According to DFT-PBE, LiPrTl2 (R-3m, rhombohedral) (-1.2% equibiaxial strain in (10-10)) has an average volume per atom of 26.0 Å^3/atom.

At the DFT-PBEsol level, TiClF (P63/mmc) shows an average volume per atom of 19.2 Å^3/atom.

According to DFT-r2SCAN, ordered Ta0.375Nb0.625P (P3m1, trigonal) has an average volume per atom of 15.9 Å^3/atom.

According to rev-vdW-DF2, Sc2GeSb2Se7 (P-3m1) (-1.5% biaxial strain in the (0001) plane) has an average volume per atom of 24.8 Å^3/atom.

At the DFT-PBEsol level, Ni5Ge3 (C2/c) (at 20 GPa) shows an average volume per atom of 11.0 Å^3/atom.

At the MACE-MPA-0 (machine-learned potential) level, ZnBi2O6 (Pmn21) (-2.4% uniaxial strain along [010]) shows an average volume per atom of 14.0 Å^3/atom.

At the rev-vdW-DF2 level, Mo3NbS8 (P-6m2, hexagonal) shows an average volume per atom of 18.3 Å^3/atom.

At the PET-OMat-S (machine-learned potential) level, NaLi2Sc3N3Cl3 (Cm, monoclinic) (-1.2% equibiaxial strain in (010)) shows an average volume per atom of 15.0 Å^3/atom.

According to PET-OMat-S (machine-learned potential), Ta3Cr3N4 (P4mm, tetragonal) has an average volume per atom of 10.8 Å^3/atom.

At the PET-OMAD-S (machine-learned potential) level, Na6Sn2S7 (C2/c, monoclinic) (-0.75% equibiaxial strain in (100)) shows an average volume per atom of 24.3 Å^3/atom. In experiments on unstrained Na6Sn2S7 (C2/c), the volume is 24.72 Å³/atom (diffraction).

According to DFT-PBEsol, ordered GeS0.5Se0.5 (C2/m, monoclinic) has an average volume per atom of 20.2 Å^3/atom.

According to MACE-MPA-0 (machine-learned potential), SrTi2ZrO6 (P4/mmm, tetragonal) (pressurized to 4 GPa) has an average volume per atom of 11.6 Å^3/atom.

According to DFT (LDA), NaTl-type LiZn has an average volume per atom of 13.0 Å^3/atom. Experimentally, it has a volume of 15.14 Å³/atom (diffraction).

At the DFT-PBE level, Sc2InHf2N5 (R-3m) shows an average volume per atom of 13.1 Å^3/atom.

At the DFT-PBEsol level, Cu5FeSe6 (P3m1, trigonal) (+3% equibiaxial strain in (0001)) shows an average volume per atom of 19.4 Å^3/atom.

At the PW91 level, AlB2-type hafnium diboride (+2.4% equibiaxial strain in (0001)) shows an average volume per atom of 10.3 Å^3/atom. In the lab, unstrained HfB2 (P6/mmm) shows a volume of 9.90 Å³/atom (diffraction).

At the PW91 level, ZrNbN2 (P4/mmm, tetragonal) (+3.6% equibiaxial strain in (001)) shows an average volume per atom of 12.1 Å^3/atom.

At the PET-OMat-S (machine-learned potential) level, zinc-blende nickel mononitride shows an average volume per atom of 10.1 Å^3/atom.

According to DFT (LDA), hexagonal-diamond germanium (P63/mmc, hexagonal) (+3.6% equibiaxial strain in (0001)) has an average volume per atom of 23.2 Å^3/atom. As measured, unstrained Ge (Fd-3m) has a volume of 22.64 Å³/atom (298 K, diffraction).

According to WC, ordered In0.5Ga0.5As0.75Sb0.25 (R3m, rhombohedral) (uniaxial strain ε = -1.5% along [0001]) has an average volume per atom of 27.3 Å^3/atom.

At the DFT-PBEsol level, In2Au2O3Se3 (C2) shows an average volume per atom of 18.5 Å^3/atom.

According to GFN1-xTB (tight binding), Si3CGe2 (Imm2) has an average volume per atom of 18.2 Å^3/atom.

According to GFN1-xTB (tight binding), hexagonal close-packed ruthenium (+2.25% equibiaxial strain in (10-10)) has an average volume per atom of 14.5 Å^3/atom. Experimentally, unstrained Ru (P63/mmc) has a volume of 13.57 Å³/atom (diffraction).

At the Tersoff (force field) level, ordered Ge0.3Si0.7 (R3m, rhombohedral) (pressurized to 3 GPa) shows an average volume per atom of 20.1 Å^3/atom.